Computed values

Crystal  Space group  System  Functional  Remark  Result  experimental value
LaNi2Al3  P6/mmm  -  rMS-RPBEl  -  formation energy from the elements -0.58 eV per atom  -
Ta3Ni2  I4/mmm  -  PET-OMat-S (machine-learned potential)  -  V/N 15.3 A^3/atom  -
SeOF2  P21/m  at 2 GPa  r2SCAN+D3(BJ)  -  V/N 14.1 A^3/atom  SeOF2 (Pca21) at ambient pressure: volume = 16.44 Å³/atom (diffraction)
In4Bi  P-3m1  -0.8% axial strain in the [1-100] direction  DFT (PBEsol)  -  N(E) within ~0.2 eV of E_F 0.432 states/eV per atom; E_strain 0.167 meV/atom; axial stress under uniaxial loading (tensile positive) -0.191 GPa  -
Al2PAs  P21/m  -  GAM  doubtful  average ε_∞ 11.18; direction-averaged n(0) 3.343  -
RbCa2Cl5  Immm  under 6 GPa pressure  ωB97X  -  calculated minimum vertical band gap 11.43 eV  -
MgPb2SSe2  Cmc21  on the lattice of MgHg2SSe2  SCAN  -  calculated minimum vertical band gap 0.695 eV  -
HfZr3Pd2  P4mm  under 8 GPa pressure  DFT (PBEsol)  -  wavenumber of the lowest-lying optical phonon at the Brillouin zone centre (negative if imaginary) 79.21 cm^-1  -
GeSe2  Fdd2  -  DFT (PBEsol)  -  calculated minimum vertical band gap 1.480 eV  GeSe2 (P21/c): band gap = 2.5 eV (crystalline)
Cd4SnSiO8  F-43m  -  PET-OMAD-S (machine-learned potential)  -  bulk modulus B_0 147 GPa  -
Sr2OI2  Ibam  (100) plane strained biaxially by +2%, remaining dimensions unchanged  DFT (PBEsol)  -  E_strain 5.514 meV/atom; average of the two in-plane principal stresses (tension taken as positive) 1.369 GPa  -
Sn2Si2Ge3C  Cmm2  -  PET-MAD-S 1.6 (machine-learned potential)  -  bulk modulus B_0 80 GPa  -